First-principles data

DFT (LDA) run on ruthenium, (10-10) face, 7.0-Å-thick slab finished: electronic density of states near the Fermi level (within about 0.2 eV) = 1.391 states/eV per atom
hybrid DFT (HSE06) run on tetragonal LuSi2NbO8 (space group I-4m2, no. 119), Ga replacing Si (site 1 of 2), 1/6 substitution (remark: doubtful) finished: net μ_spin per cell = 1 Bohr magnetons
SCAN run on monoclinic PtHfS2Se2 (space group Pm, no. 6), neutral S-on-Se antisite defect (next to 1 Hf and 2 Pt), 24-atom simulation cell, with respect to the elemental phases (remark: doubtful: it includes the strain energy of another functional's geometry) finished: E_f = -0.24 eV
DFT (r2SCAN) run on α-V2O5 (space group Pmmn) finished: cell parameter a = 3.550 Å, lattice parameter b = 11.59 Å, c-axis lattice parameter = 4.273 Å, crystal density = 3.437 g cm⁻³, mean nearest-neighbour distance = 1.697 Å, minimum interatomic distance = 1.590 Å; vs observed: a = 11.493, b = 3.562, c = 4.369 Å (powder X-ray diffraction, on the paper's own axes), density 3.34 g/cm³
DFT (PBEsol) run on Hf3CN2 (space group P6322) finished: c33 = 595.2 GPa, c44 = 139.5 GPa, VRH Poisson's ratio = 0.238, polycrystalline longitudinal elastic wave velocity v_l = 6.052 km s⁻¹, transverse elastic wave velocity in the polycrystal = 3.549 km s⁻¹, Debye temperature from elastic wave velocities = 516.8 K
PET-MAD-S 1.6 (machine-learned potential) run on tetragonal Zr4CP4 (space group I4/mmm, no. 139), (100) face, 4.6-Å-thick slab finished: surface energy σ = 0.81 J m⁻²
DFT (PBE) run on cubic hafnium silicate (space group F-43m, no. 216), Ge replacing Si, 1/4 substitution finished: cell parameter a = 8.361 Å, change in cell volume per atom = 2.479 %
DFT (r2SCAN) run on alpha-cristobalite silica, neutral O vacancy, oxygen-rich, 24 atoms/cell finished: E_f = 5.54 eV